DFT results

r2SCAN meta-GGA run on Sr2YBiO6 (P21/c) finished: formation energy = -2.67 eV/atom
r2SCAN meta-GGA run on KBa3Ta4O12 (Im-3m), (100) surface finished: surface energy = 1.23 J/m2
r2SCAN meta-GGA run on ScCoSi3 (No. 65) finished: computed band gap = 0.00 eV
HSE06 hybrid DFT run on SiS2 (No. 88) finished: formation energy = -0.76 eV/atom; vs observed: SiS2 (Ibam): formation enthalpy = -250 kJ/mol (298 K, thermochemical tables)
ensemble Monte Carlo (on r²SCAN's valleys corrected by HSE06) run on Ge3SiS8 (No. 115) finished: fall of the electrons' velocity between the field of its maximum and twice that field = 13 %, maximum drift velocity of electrons = 1.26 10⁷ cm/s, field at which electrons reach 90% of their maximum velocity = 70 kV/cm, electron mobility along the field by Monte Carlo = 270 cm²/(V s), mean energy of electrons at 100 kV/cm = 0.140 eV, mean velocity of electrons over their first 50 nm at 100 kV/cm = 1.28 10⁷ cm/s
r2SCAN meta-GGA run on VMo2 (No. 164), spin-orbit: if heavy finished: phonon-limited resistivity at 300 K along the best direction in r2SCAN, with any correction for spin-orbit coupling = 4.46 μΩ cm, ratio of the highest to the lowest resistivity by direction in r2SCAN, with any correction for spin-orbit coupling = 1.31, phonon-limited resistivity at 77 K by Ziman's formula in r2SCAN, with any correction for spin-orbit coupling = 0.48 μΩ cm, rise of the phonon-limited resistivity with temperature at 300 K in r2SCAN, with any correction for spin-orbit coupling = 0.395 % per K, Drude lifetime of the electrons at 300 K in r2SCAN, with any correction for spin-orbit coupling = 18.6 fs, plasma energy in r2SCAN, with any correction for spin-orbit coupling = 7.05 eV
r²SCAN+rVV10 run on AcBi2 (No. 14) finished: net magnetic moment = 0.00 μB/atom
r²SCAN+rVV10 run on ScGeSe3 (No. 162) finished: net magnetic moment = 0.00 μB/atom
r2SCAN meta-GGA run on CuPN2 (R-3m), temperature: 300 finished: lattice thermal conductivity along c at 300 K by the Boltzmann equation in r2SCAN = 127.06 W/(m K)
r2SCAN meta-GGA run on 4H-Ge (No. 194), (11-22) slab (remark: may be polar) finished: surface energy = 1.19 J/m2; vs observed: Ge (Fd-3m): surface energy = 1.06 J/m² ({111} implied)
strained cells' levels (r²SCAN, without spin-orbit coupling) run on CuHg2AlTe4 (No. 121), temperature: 600, bands: hse06, carriers: electrons, doping: 19 finished: electrons' deformation potential = 6.0 eV
r²SCAN+rVV10 run on CsScSe2 (No. 166) finished: net magnetic moment = 0.00 μB/atom
r²SCANh run on ZnTiO3 (No. 14) finished: formation energy = -2.65 eV/atom; vs observed: ZnTiO3 (R-3): formation enthalpy = -309.1 kcal/mol (298 K)
r2SCAN meta-GGA run on HfZrRu2Te2 (No. 115) finished: shear modulus = 67 GPa, Young's modulus = 175 GPa
strained cells' levels (r²SCAN, without spin-orbit coupling) run on ZnGa2GeO6 (No. 146), temperature: 300, bands: hse06, carriers: electrons, doping: 19 finished: electrons' deformation potential = 10.5 eV
DFT (PBEsol) run on Rh4Zn3Al (Im-3m) finished: net magnetic moment = 0.00 μB/atom